Simulation summary

formula; symmetry; system; method; remark; electron effective mass m* [mₑ]; expt.
ScCuS2; P3m1; -0.8% uniaxial strain along [0001]; rev-vdW-DF2; -; 0.75; -
zinc-blende SiGe; F-43m; -1% biaxial strain in the (001) plane; DFT-LDA; -; 0.25; -
tetragonal In₄P₃As; I4̄2m; -; DFT (PBEsol); -; 0.03; -
2H-AlN; -; -; optB88-vdW; -; 0.32; -
BN; F-43m; +2% biaxial strain in the (110) plane; PBE+D3; -; 0.39; -
B1 SrS; -; -; LAK; -; 0.44; -
rhombohedral ZnGeN₂; R3̄m; +2.4% biaxial strain in the (0001) plane, other dimensions held; RPBE; -; 0.61; -
zincblende CdTe; F4̄3m; +1.5% biaxial strain in the (001) plane, other dimensions held; WC; -; 0.05; unstrained CdTe (F-43m): electron mass = 0.096 m_e
AlScIn2N4; R3m; -; DFT (PBEsol); -; 0.37; -
cubic TlCl; Fm3̄m; -; WC; -; 0.32; TlCl (phase not stated): electron mass = 0.551 m_e (polaron mass, at 5 K or lower, cyclotron resonance)
hexagonal La2O3; P-3m1; -3.6% uniaxial strain along [0001]; LAK; -; 1.20; -
rhombohedral NaN₃; -; -; DFT (PBEsol); -; 1.48; -
MgZn2Se2Te; P3m1; on the lattice of CdZn2Se2Te; mBJ; -; 0.23; -
tetragonal Al₂GaN₃; I4/mmm; -; DFT-LDA; -; 0.47; -
cristobalite-type BAsO₄; -; -; vdW-DF-cx; -; 0.87; -
cubic ZnS; F4̄3m; on the lattice of ZnSe; rSCAN; -; 0.17; unstrained ZnS (zincblende, F-43m): electron mass = 0.34 m_e (average mass at zone centre)
Cd2SSe; P-4m2; -2.4% biaxial strain in the (001) plane, other dimensions held; revTPSS; -; 0.10; -
rhombohedral AgNCO; R3m; on the lattice of NaNCO; GLLB-SC; -; 0.68; -
nitratine (NaNO₃); R3̄c; at 7.5 GPa; DFT (PBEsol); doubtful; 2.72; -
Ga2AlP3; P3m1; -; DFT (PBEsol); -; 0.37; -
InAlP2; P3m1; -; r2SCAN+rVV10; -; 0.36; -
β-cristobalite SiO₂; I4̄2d; at 4 GPa; r2SCAN meta-GGA; -; 0.51; SiO2 (amorphous): electron mass = 0.5 m_e (film, tunnelling effective mass, thermally grown thin oxide, Fowler-Nordheim tunnelling)
3C-GaP; -; -; DFT (PBE); -; 0.32; electron mass = 0.25 m_e (n-type, cyclotron mass, B along [100], pulsed-field cyclotron resonance)
cubic Cs₄ICl₃; Im3̄m; -; DFT (PBEsol); -; 0.33; -
monoclinic B₄P₃N; Cm; -; DFT (PBEsol); doubtful: the gap is so narrow that the bands may be inverted; 0.55; -
orthorhombic GeSiO₄; Cmmm; on the lattice of SnSiO4; r2SCAN meta-GGA; -; 0.24; -
trigonal AlBNP; P3m1; -; DFT-LDA; -; 0.42; -
3C-SiC; F-43m; at 10 GPa; DFT (PBEsol); -; 0.28; SiC (3C, F-43m) at ambient pressure: electron mass = 0.32 m_e (conductivity)
tetragonal MgZn₂Se₃; I4̄m2; -; PW91; -; 0.13; -
trigonal MgZn₂S₂Te; P3m1; -; DFT (PBEsol); -; 0.15; -
cubic InP; F4̄3m; -; RPBE; -; 0.03; electron mass = 0.08 m_e (zincblende, 298 K)
rocksalt CaO; Fm3̄m; -; DFT-LDA; -; 0.55; CaO (phase not stated): electron mass = 0.5 m_e (700 K, Hall mobility)